Simulation summary

1. tetragonal Ir2PdZn3 [P4/mmm]: DFT (PBEsol) calculated band gap E_g 0.0 eV
2. cubic Cs2RbAsF6 [Fm-3m]: HSE06 hybrid DFT E_f -2.5 eV/atom
3. K2NaLiSSe [Pmm2], +1% biaxial strain in the (100) plane: DFT (PBEsol) (remark: without LO-TO splitting) top zone-centre optical mode 295 cm^-1
4. K3Sc3Se2STe3 [Cm], +1.6% uniaxial strain along [100], other dimensions held: r2SCAN meta-GGA (remark: without LO-TO splitting) top zone-centre optical mode 268 cm^-1
5. rhombohedral EuOF (europium oxyfluoride) [R-3m]: DFT (PBEsol) calculated band gap E_g 0.0 eV
6. tetragonal TaNbMo6 [P4/mmm]: r2SCAN meta-GGA density 10.93 g/cc, ⟨d_NN⟩ 2.756 angstrom, a-axis length 4.500 angstrom, unit-cell edge length c 6.370 angstrom, ⟨d_NN⟩ (Mo site, 8-fold coordination) 2.757 angstrom
7. monoclinic Ti4CN2O [P2/m]: DFT (PBEsol) E_f -1.9 eV/atom
8. In3GaSe3S [Cm], at 6 GPa: rVV10 average volume per atom 25 Å³ per atom
9. rhombohedral C7Si9 [R3m]: DFT (PBEsol) average volume per atom 11 Å³ per atom
10. orthorhombic Ti2Pb [Cmcm]: HSE06 hybrid DFT (remark: doubtful: it relaxed to a cell whose proportions differ from the given one's by over 8%; without LO-TO splitting) top zone-centre optical mode 252 cm^-1
11. scrutinyite (lead dioxide), uniaxial strain ∥ [100]: +1%: r2SCAN meta-GGA maximum first-shell bond length around oxygen 2.240 angstrom, mean lateral strain ε_lat -0.456 %
12. tetragonal ZrV2Ru3 [P4/mmm]: PET-MAD-S 1.6 (machine-learned potential) (remark: without LO-TO splitting) top zone-centre optical mode 295 cm^-1
13. rhombohedral ZrTi3S8 [R-3m]: PBEsol+DMFT maximum dynamically screened moment of a d shell in the paramagnetic state 0.036 μB, largest instantaneous d-electron local moment 1.432 μB
14. orthorhombic RaAlInTe4 [I222]: PET-MAD-S 1.6 (machine-learned potential) minimum optical phonon frequency ω_min at the Γ point (imaginary modes negative) 20.07 cm^-1
15. AgCu [Pm-3m]: DFT (PBEsol) average volume per atom 14 Å³ per atom
16. tetragonal CsCl2 [I4/mmm], -1.5% axial strain along [100] at fixed cross-section: TASK calculated direct gap E_g,dir 2.858 eV
17. LaAu2Zn2 [I4/mmm]: r2SCAN meta-GGA minimum optical phonon frequency ω_min at the Γ point (imaginary modes negative) 50.54 cm^-1
18. rhombohedral KNa4I5 [R-3m]: rMS-RPBEl E_f -1.4 eV/atom
19. cubic magnesium silicide: HSE06 hybrid DFT calculated band gap E_g 0.6 eV [experimental value: band gap 0.77 eV (extrapolated to 0 K)]
20. trigonal Sn2TiS3Se3 [P3m1]: r2SCAN+rVV10 E_f -0.8 eV/atom
21. orthorhombic CuPd2Al4 [Cmmm]: PET-OMat-S (machine-learned potential) average volume per atom 15 Å³ per atom
22. trigonal Cs2AgIrCl6 [P-3m1]: HSE06 hybrid DFT calculated band gap E_g 3.4 eV
23. Pt9MgAl2 [P-3m1], on the lattice of Pt9Al2Ga: DFT (PBEsol) ⟨d_NN⟩ 2.714 angstrom, ⟨d_NN⟩ (Mg site, 12-fold coordination) 2.755 angstrom
24. hexagonal Sc3CoAl3Ge2 [P-62m], +1.5% biaxial strain parallel to (10-10), zero out-of-plane strain: HSE06 hybrid DFT calculated band gap E_g 0.0 eV
25. rhombohedral SnZrCl6 [R-3]: r2SCAN+D3(BJ) average volume per atom 27 Å³ per atom
26. CsZn4BiAs2 [P4/mmm]: DFT-LDA (remark: without LO-TO splitting) top zone-centre optical mode 215 cm^-1
27. tetragonal Mg5O2Te3 [I-4m2]: DFT (PBEsol) (remark: without LO-TO splitting) top zone-centre optical mode 471 cm^-1
28. NiAs-type ScTe [P63/mmc], +2% uniaxial strain along [1-100]: HSE06 hybrid DFT D(E) averaged from about 0.2 eV below to about 0.2 eV above E_F 0.517 states/eV per atom, energy relative to the unstrained structure 2.093 meV atom⁻¹, uniaxial stress (+ tensile, − compressive) 1.391 GPa
29. rhombohedral YNaOS [R-3m]: SevenNet-l3i5 (machine-learned potential) minimum optical phonon frequency ω_min at the Γ point (imaginary modes negative) 102.2 cm^-1
30. Ni3PdIn8 [Pm-3m]: MACE-MPA-0 (machine-learned potential) average volume per atom 21 Å³ per atom
31. cubic Y3AlO [Pm-3m]: HSE12s calculated band gap E_g 0.0 eV
32. In4AlN5 [I-4m2]: DFT-LDA calculated band gap E_g 0.2 eV